Al2SbAs in P-4m2, 1 + 1 superlattice / DFT (PBE) / mean atomic volume: 26.8 A^3/atom
InGa2AlAs4 in Pm / PET-OMAD-S (machine-learned potential) / mean atomic volume: 24.1 A^3/atom
Sb in P6/mmm / SevenNet-0 (machine-learned potential) / mean atomic volume: 29.0 A^3/atom [experiment: Sb (R-3m): volume = 29.99 Å³/atom (78 K, diffraction)]
InAlAsSb in Pmm2 / DFT (PBE) / mean atomic volume: 29.7 A^3/atom
half-Heusler TiPtGe / DFT-LDA / mean atomic volume: 17.0 A^3/atom
RbNaLi2Se4 in P-6m2, 3/3 superlattice / PET-OMAD-S+D3(BJ) (machine-learned potential) / mean atomic volume: 23.4 A^3/atom
SrCaCo2O4 in P4/mmm, 1/1 superlattice / rigid-ion Morse (force field) (remark: doubtful: it relaxed to a cell whose proportions differ from the given one's by over 8%) / mean atomic volume: 13.1 A^3/atom
diamond cubic Si / Tersoff (force field) / mean atomic volume: 20.0 A^3/atom [experiment: volume = 20.02 Å³/atom (diffraction)]
Ga2AlAs2Sb in Imm2 / DFT (PBE) / mean atomic volume: 25.8 A^3/atom
FePtB2 in Pmc21 / DFT (PBEsol) / mean atomic volume: 9.1 A^3/atom
Pt2NiPdGe4 in P21, 2/2 superlattice / SevenNet-l3i5 (machine-learned potential) / mean atomic volume: 16.0 A^3/atom
Rb4KNaAu2O2 in P4/mmm, 1/1 superlattice / DFT (PBEsol) / mean atomic volume: 29.6 A^3/atom
anti-Ruddlesden-Popper Ca4P2O / MACE-MPA-0 (machine-learned potential) / mean atomic volume: 22.2 A^3/atom
PtAu in P4/mmm, 3 + 3 superlattice / DFT (PBE) / mean atomic volume: 16.7 A^3/atom
NaLiSb2Se4 in Pmm2, 1 + 1 superlattice / r2SCAN meta-GGA / mean atomic volume: 24.7 A^3/atom
NaAgAu2O2 in Cmme, 2 + 2 superlattice / DFT (PBEsol) / mean atomic volume: 17.8 A^3/atom
Fe2CoRhN in P4/mmm, 1/1 superlattice / SevenNet-0 (machine-learned potential) / mean atomic volume: 11.4 A^3/atom
Mo2Ni2Cu2AlIr in Pmmm, 2/2 superlattice / DFT (PBE) / mean atomic volume: 13.3 A^3/atom
MgZnSn2O6 in Pm, 1/1 superlattice / DFT (PBEsol) / mean atomic volume: 11.8 A^3/atom
AlGaPSb in Pm, 2 + 2 superlattice / DFT (PBE) / mean atomic volume: 25.3 A^3/atom
AlInB2N4 in P3m1, 1/1 superlattice / RPBE / mean atomic volume: 9.6 A^3/atom
SrCaH4 in P4/mmm, 1/1 superlattice / r2SCAN+D3(BJ) / mean atomic volume: 14.7 A^3/atom
RbNbO3 in P4mm / DFT (PBE) / mean atomic volume: 17.0 A^3/atom [experiment: RbNbO3 (P-1): volume = 17.24 Å³/atom (diffraction)]
half-Heusler TiNiSn / DFT (PBE) / mean atomic volume: 17.5 A^3/atom [experiment: volume = 17.44 Å³/atom (diffraction)]